DFT results

1. monoclinic Al₃Mn₂Si₂ in Cm, monoclinic: r2SCAN largest atomic moment 0.94 μB, magnetisation 0.00 T, size of the spin polarisation at Fermi level 0.00 %, lead of parallel spins over the best other order -9 meV per magnetic atom
2. triclinic V₂CuF₁₂ in P1̄, triclinic: r2SCAN+U+rVV10 (remark: the magnetic order is undecided) largest atomic moment 0.79 μB, magnetisation 0.00 T, lead of parallel spins over the best other order 0.0 meV per magnetic atom
3. cubic Ru₃Pb₃O₁₀ in P23, cubic: r2SCAN largest atomic moment 1.29 μB, magnetisation 0.03 T, size of the spin polarisation at Fermi level 94 %, lead of parallel spins over the best other order -122 meV per magnetic atom
4. monoclinic W₃KSi₆ in C2/m, monoclinic: r2SCAN+rVV10 (remark: the magnetic order is undecided) largest atomic moment 0.24 μB, size of the spin polarisation at Fermi level 0.00 %, lead of parallel spins over the best other order -2 meV per magnetic atom
5. tetragonal VTiSb₄ in P4/mcc, tetragonal: r2SCAN largest atomic moment 1.81 μB, magnetisation 0.00 T, size of the spin polarisation at Fermi level 0.00 %, lead of parallel spins over the best other order -134 meV per magnetic atom
6. orthorhombic copper(II) chromate in Cmcm, orthorhombic: r2SCAN largest atomic moment 0.68 μB, magnetisation 0.00 T, lead of parallel spins over the best other order -6 meV per magnetic atom
7. monoclinic MnCaSiO₅ in C2/c, monoclinic: B3LYP largest atomic moment 2.43 μB, magnetisation 0.00 T, lead of parallel spins over the best other order -35 meV per magnetic atom
8. hexagonal Ni₉Fe₃Mg₂P₇ in P6̄, hexagonal: r2SCAN largest atomic moment 1.27 μB, lead of parallel spins over the best other order -20 meV per magnetic atom
9. tetragonal Cu₂Ce₈PbO₂₀ in I4₁/a, tetragonal: r2SCAN (remark: the magnetic order is undecided) largest atomic moment 0.58 μB, magnetisation 0.00 T, lead of parallel spins over the best other order 0.0 meV per magnetic atom
10. tetragonal Al₅IrOs₃Si in P4mm, tetragonal: r2SCAN (remark: the magnetic order is undecided) largest atomic moment 0.12 μB, magnetisation 0.01 T, size of the spin polarisation at Fermi level 28 %, lead of parallel spins over the best other order 1.8 meV per magnetic atom
11. monoclinic Mn₁₄AgS₁₄At in C2, monoclinic: HSE06 largest atomic moment 4.32 μB, magnetisation 0.00 T, lead of parallel spins over the best other order -108 meV per magnetic atom
12. tetragonal Rh₃Mn₄Te₄ in I4̄2m, tetragonal: r2SCAN largest atomic moment 4.14 μB, magnetisation 0.89 T, size of the spin polarisation at Fermi level 82 %, lead of parallel spins over the best other order 52 meV per magnetic atom
13. monoclinic Hf₉C₆Sb₂ in C2/m, monoclinic: r2SCAN largest atomic moment 0.08 μB, magnetisation 0.07 T, size of the spin polarisation at Fermi level 3 %
14. tetragonal Co₄Sr₁₀N₉ in P4/n, tetragonal: r2SCAN (remark: the magnetic order is undecided) largest atomic moment 2.01 μB, magnetisation 0.05 T, lead of parallel spins over the best other order -7 meV per magnetic atom
15. rhombohedral Ti₃O₂ in R3̄m, rhombohedral: r2SCAN largest atomic moment 0.79 μB, magnetisation 0.00 T, size of the spin polarisation at Fermi level 0.00 %, lead of parallel spins over the best other order -49.4 meV per magnetic atom
16. orthorhombic Cu₃La₂Ba₁₀O₆N₆ in Immm, orthorhombic: r2SCAN (remark: the magnetic order is undecided) largest atomic moment 0.14 μB, magnetisation 0.02 T, size of the spin polarisation at Fermi level 95 %
17. orthorhombic GaMn₃C in Cmcm, orthorhombic: r2SCAN largest atomic moment 2.96 μB, magnetisation 1.66 T, size of the spin polarisation at Fermi level 41 %, lead of parallel spins over the best other order 39 meV per magnetic atom; vs expt.: GaMn3C (Pm-3m): ordered moment = 1.8 μB (for Mn, neutron diffraction), saturation moment per atom = 0.6622 μB (powder, in a saturating field, 4.2 K, high-field magnetisation)
18. orthorhombic FeMg₅GeO₈ in Immm, orthorhombic: HSE06 largest atomic moment 3.45 μB, magnetisation 0.00 T, lead of parallel spins over the best other order -6.7 meV per magnetic atom
19. MnTaN in P4/nmm: r2SCAN largest atomic moment 2.95 μB, magnetisation 0.00 T, size of the spin polarisation at Fermi level 0.00 %, lead of parallel spins over the best other order -73 meV per magnetic atom
20. Bi12MoSb11Te35S in P1: r2SCAN+rVV10 (remark: the magnetic order is undecided) largest atomic moment 2.22 μB, magnetisation 0.02 T, lead of parallel spins over the best other order 0.0 meV per magnetic atom
21. hexagonal Pt₂Co in P6₃/mmc, hexagonal: r2SCAN largest atomic moment 2.27 μB, magnetisation 0.00 T, size of the spin polarisation at Fermi level 0.00 %, lead of parallel spins over the best other order -19.8 meV per magnetic atom
22. tetragonal TiIn₂Te₄ in I4̄, tetragonal: r2SCAN+rVV10 largest atomic moment 1.43 μB, magnetisation 0.00 T, lead of parallel spins over the best other order -25 meV per magnetic atom
23. monoclinic NiCu₂O₄ in C2/c, monoclinic: r2SCAN+U+rVV10 largest atomic moment 1.68 μB, magnetisation 0.00 T, lead of parallel spins over the best other order -12 meV per magnetic atom
24. monoclinic MnFe₂Ge in P2₁/m, monoclinic: r2SCAN largest atomic moment 3.32 μB, magnetisation 1.95 T, size of the spin polarisation at Fermi level 24 %, lead of parallel spins over the best other order 41 meV per magnetic atom; vs expt.: MnFe2Ge (alloy, P63/mmc): saturation moment per atom = 1.375 μB (saturation magnetization)
25. orthorhombic Ga₂CoK in Cmme, orthorhombic: r2SCAN largest atomic moment 1.25 μB, magnetisation 0.00 T, size of the spin polarisation at Fermi level 0.00 %, lead of parallel spins over the best other order -27 meV per magnetic atom
26. CuMoO4 in Imma: r2SCAN+U+rVV10 largest atomic moment 0.74 μB, magnetisation 0.00 T, lead of parallel spins over the best other order -3 meV per magnetic atom
27. cubic IrMnLiSb in F4̄3m, cubic: r2SCAN largest atomic moment 3.93 μB, magnetisation 0.76 T, size of the spin polarisation at Fermi level 95 %, lead of parallel spins over the best other order 32 meV per magnetic atom
28. GdIn3Ga8F36 in P3: r2SCAN (remark: the magnetic order is undecided) largest atomic moment 6.83 μB, magnetisation 0.13 T, lead of parallel spins over the best other order 0.0 meV per magnetic atom
29. tetragonal HgCuTi₂ in P4mm, tetragonal: r2SCAN (remark: the magnetic order is undecided) largest atomic moment 0.96 μB, magnetisation 0.06 T, size of the spin polarisation at Fermi level 13 %, lead of parallel spins over the best other order 0.3 meV per magnetic atom
30. hexagonal Ti₃Hf₃BTe₂ in P6̄2m, hexagonal: r2SCAN (remark: the magnetic order is undecided) largest atomic moment 0.17 μB, magnetisation 0.06 T, size of the spin polarisation at Fermi level 37 %, lead of parallel spins over the best other order 1 meV per magnetic atom
31. orthorhombic Ru₂Na₂O₇ in Ima2, orthorhombic: r2SCAN largest atomic moment 1.00 μB, magnetisation 0.00 T, size of the spin polarisation at Fermi level 0.00 %
32. monoclinic V₄RbO₁₀ in C2/m, monoclinic: r2SCAN (remark: the magnetic order is undecided) largest atomic moment 0.24 μB, magnetisation 0.00 T, size of the spin polarisation at Fermi level 0.00 %, lead of parallel spins over the best other order -1 meV per magnetic atom